First-principles data

* SiGe<sub>3</sub>O<sub>8</sub> (space group C2, #5), -2% uniaxial strain along [010]: r2SCAN calculated energy band gap 4.5 eV
* FeCaPb<sub>2</sub>O<sub>4</sub> (space group Pmmm, #47): MACE-MPA-0 (machine-learned potential) V/N 16 Å^3/atom
* AgNa<sub>3</sub>O<sub>3</sub> (space group P4<sub>2</sub>/mnm, #136): PBEsol calculated density 3.713 g/cc, mean nearest-neighbour (NN) spacing 2.108 Å, unit-cell edge length a 9.485 Å, c lattice constant 4.471 Å, average nearest-neighbor distance at the 4-coordinate Ag site 2.010 Å
* TaSi<sub>3</sub>C<sub>4</sub> (space group Pm, #6): RPBE (remark: doubtful: it includes the strain energy of another functional's geometry) formation energy per atom 0.6 eV/atom
* ZrZnSb<sub>2</sub> (space group R3m, #160): PET-OMAD-S (machine-learned potential) V/N 31 Å^3/atom
* MnCo7 (space group P4/mmm): MEAM (force field) V/N 11 Å^3/atom
* Hf3Mo3C4Si2 (space group P-3m1), on the lattice of Ti3Mo3C4Si2: PBE mean nearest-neighbour (NN) spacing 2.210 Å, mean distance between the Hf site and its first-shell neighbors 2.203 Å
* scandium orthoaluminate (ScAlO<sub>3</sub>) (space group R3c, #161), at 2 GPa: B3LYP calculated energy band gap 6.9 eV
* CuRh (space group P-6m2, #187): PBE mean density of states in a window of roughly ±0.2 eV centred on E<sub>F</sub> 1.310 states/eV per atom, mean Fermi velocity ⟨v<sub>F</sub>⟩ 2.832 10⁵ m/s, spin polarisation near the Fermi level -14.70 %, maximum atom-resolved spin moment 0.252 μ_B
* Ga<sub>2</sub>MgSb<sub>2</sub> (space group R-3m, #166): MACE-MPA-0 (machine-learned potential) (remark: without LO-TO splitting) maximum zone-center phonon frequency (no LO-TO splitting) 192 cm^-1
* omega-phase titanium: SevenNet-l3i5 (machine-learned potential) B<sub>0</sub> 93 GPa; vs measured: bulk modulus = 111 GPa (polycrystal, resonant ultrasound)
* Mg3ZnSn2O8 (space group R-3m): PBEsol calculated minimum vertical band gap 1.221 eV
* Be<sub>2</sub>MgP<sub>2</sub> (space group P-3m1, #164), -2.4% uniaxial strain along [11-20]: LDA static dielectric constant 16
* SnMo<sub>2</sub>TiS<sub>8</sub> (space group C2/m, #12), +0.8% biaxial strain in the (001) plane: BLYP calculated energy band gap 0.0 eV
* AlIn<sub>3</sub>P<sub>2</sub>Sb<sub>2</sub> (space group R3m, #160): SevenNet-l3i5+D3(BJ) (machine-learned potential) arithmetic mean of the Voigt and Reuss shear moduli 18.80 GPa, modulus of elasticity (Hill average) 50.31 GPa, elastic stiffness coefficient c<sub>11</sub> 79.09 GPa, elastic stiffness coefficient c<sub>12</sub> 40.59 GPa, elastic stiffness coefficient c<sub>13</sub> 33.30 GPa, elastic stiffness coefficient c<sub>33</sub> 92.99 GPa
* BiV<sub>3</sub>Ag<sub>2</sub>O<sub>8</sub> (space group P2/c, #13): PBE+U maximum atom-resolved spin moment 1.880 μ_B
* cadmium(II) sulfide (CdS) (space group P6<sub>3</sub>mc, #186), +0.5% biaxial strain in the (10-10) plane: PBE calculated minimum vertical band gap 1.035 eV; vs measured: unstrained CdS (F-43m): band gap = 2.5 eV
* iron orthotantalate (FeTaO<sub>4</sub>) (space group Cmm2, #35): LDA (remark: not the ground state) maximum atom-resolved spin moment 3.844 μ_B; vs measured: FeTaO4 (P42/mnm): ordered moment = 2.96 μB (for Fe, 77 K)
* PtWTe<sub>4</sub> (space group P2/m, #10): r2SCAN+rVV10 mean density of states in a window of roughly ±0.2 eV centred on E<sub>F</sub> 0.532 states/eV per atom
* silver monoiodide (AgI) (space group F-43m, #216): PET-OMat-S (machine-learned potential) V/N 36 Å^3/atom; vs measured: volume = 34.31 Å³/atom (diffraction)
* SbVTe<sub>4</sub> (space group P-6m2, #187): PBE+D3(BJ) formation energy per atom -0.1 eV/atom
* Cu<sub>3</sub>Sb<sub>2</sub> (space group Pn-3m, #224): PBEsol (remark: without LO-TO splitting) maximum zone-center phonon frequency (no LO-TO splitting) 217 cm^-1
* Ti<sub>3</sub>La<sub>4</sub>O<sub>12</sub> (space group R-3, #148): PBEsol unit-cell edge length a 5.532 Å, c lattice constant 25.94 Å, calculated density 6.458 g/cc, mean nearest-neighbour (NN) spacing 2.015 Å, minimum first-shell distance around O 1.865 Å, maximum first-shell bond length around oxygen 2.083 Å; vs measured: a = 5.551, c = 26.178 Å (12R)
* Sn<sub>4</sub>Cd<sub>2</sub>S<sub>3</sub>Se<sub>3</sub> (space group P2/m, #10), +2% biaxial strain in the (100) plane: PBEsol maximum first-shell bond length around selenium 2.994 Å, (100) out-of-plane strain -2.043 %
* HfSSe (space group P3m1, #156): LDA B<sub>0</sub> 46 GPa
* chalcopyrite zinc tin diarsenide (space group I-42d, #122): SevenNet-l3i5 (machine-learned potential) formation energy per atom -0.2 eV/atom; vs measured: formation enthalpy = -58.6 kJ/mol
* iron(III) vanadate (FeVO<sub>4</sub>) (space group Immm, #71): vdW-DF-C09 mean density of states in a window of roughly ±0.4 eV centred on E<sub>F</sub> 0.696 states/eV per atom, maximum atom-resolved spin moment 1.440 μ_B; vs measured: FeVO4 (P-1): ordered moment = 4.51 μB (for Fe, the largest of three sites, along the ellipse's major axis, at 2 K, by neutron diffraction)
* barium aluminum tantalate (Ba<sub>2</sub>AlTaO<sub>6</sub>) (space group P4/mmm, #123): LDA (remark: doubtful) direction-averaged hole mass m<sub>h</sub> (harmonic mean) 1.317 m_0
* hexagonal zinc(II) sulfide: PBE0 calculated minimum vertical band gap 4.141 eV; vs measured: band gap = 3.91 eV (2H, 2 K, gap at Gamma)
* TiGd<sub>2</sub>N<sub>3</sub> (space group Immm, #71), +1% biaxial strain in the (100) plane: PBEsol net spin moment 2.3 Bohr magnetons per atom
* Ge<sub>4</sub>SSe<sub>3</sub> (space group Pm, #6): r2SCAN+rVV10 formation energy per atom -0.2 eV/atom
* Ru<sub>3</sub>IrSi<sub>4</sub> (space group Pm, #6): r2SCAN mean density of states in a window of roughly ±0.2 eV centred on E<sub>F</sub> 0.445 states/eV per atom